Calculated properties

compound  space group  system  functional  remark  result  measured
BeGa2Se4(102) surface  I-42m, No. 121  -  r²SCAN+rVV10  -  E_surf 0.65 J m-2  -
Ba7Ga2Bi(001) surface  Cmc21, No. 36  -  DFT (r2SCAN)  -  r²SCAN adsorption energy E_ads of molecularly adsorbed N2 -1.69 eV  -
Dy2O2I  P-3m1  -  r²SCAN+rVV10  -  G 41 GPa; Young's modulus 105 GPa  -
CaLaSi2  Amm2, No. 38  -  DFT (r2SCAN)  -  bulk modulus B 64 GPa  -
BeAl2SnN4(116) surface  I-42m, No. 121  -  DFT (r2SCAN)  may be polar  E_surf 2.49 J m-2  -
CuGeB6  Cmce, No. 64  -  DFT (r2SCAN)  -  formation energy per atom 0.08 eV atom⁻¹  -
Pb2IrO6  P42/mnm  -  DFT (r2SCAN)  -  mean atomic volume 13.1 Å^3/atom  -
Fe2As  R-3m, No. 166  -  DFT (r2SCAN)  -  maximum on-site magnetic moment 2.81 μ_B; saturation magnetisation μ_0M_s 0.00 T; Fermi-level spin polarization magnitude 0.00 %; energetic preference for ferromagnetism over the lowest-lying alternative ordering -10 meV per magnetic atom  Fe2As (P4/nmm): ordered moment 1.28 μB (for Fe, neutron diffraction)
Li2MnTiO4  P4122  ion: Li, by: vacancy, directions: 3  a search for hops corrected in HSE06 (with a learned potential, which alone relaxed some or all structures)  -  activation energy for lithium migration in all three dimensions by the vacancy mechanism, calculated with HSE06 0.22 eV  -
GeAs2Se4  P42/m, No. 84  -  r²SCAN+rVV10  -  formation energy per atom -0.18 eV atom⁻¹  -
SrO  R-3m  (01-12) surface  the study of a molecule's splitting in DFT (r²SCAN, on a path from the gas that only a learned potential relaxed)  on (01−12)  ΔE‡_diss from H2(g) (r²SCAN) 0 eV  -
Fe2Pd  Fd-3m, No. 227  -  DFT (r2SCAN)  -  mean atomic volume 13.1 Å^3/atom  -